With r2SCAN meta-GGA, we obtain for L11 CuPt (R-3m) a density of states within about 0.2 eV of the Fermi energy of 0.388 states/eV per atom and a Fermi velocity averaged over the Fermi surface of 8.060 10⁵ m/s.
With GFN1-xTB (tight binding), we obtain for orthorhombic ordered PbS0.125Se0.875 (Amm2) a lowest optical phonon frequency at Γ (imaginary shown as negative) of 14.17 cm-1.
Calculations on rhombohedral GaBAs2 (R3m) (under 3 GPa pressure) with DFT (PBE) yield an a-axis length of 3.690 Å, a unit-cell parameter c of 18.50 Å, a density of 5.261 g/cm3, a mean nearest-neighbour distance of 2.178 Å, a minimum first-shell coordination distance d_min of B of 2.064 Å and a longest center-to-vertex distance in the B coordination polyhedron of 2.223 Å.
With HSE06@PBE, we obtain for a sheet of BiSb3Se2Te4 a calculated bandgap of 1.05 eV.
Calculations on rock-salt KF (under uniaxial strain of +0.5% in the [111] direction) with PBE+D3(BJ) yield an atomic volume of 19.2 Å³/atom. Measurements on unstrained KF (Fm-3m) find a volume of 19.11 Å³/atom (diffraction).
Calculations on Ba2HgFeS4 (P4/mmm) (-0.5% biaxial strain in the (110) plane) with DFT (PBE) (remark: doubtful: it includes the strain energy of another functional's geometry) yield an energy relative to the unstrained structure of 4.606 meV atom⁻¹.
Calculations on tetragonal HfGeO4 (I41/a) (under 10 GPa pressure) with optB88-vdW yield a calculated lowest direct bandgap of 4.761 eV.
Calculations on trigonal ordered CdSe0.25Te0.75 (P3m1) with HSEsol yield a calculated bandgap of 1.00 eV.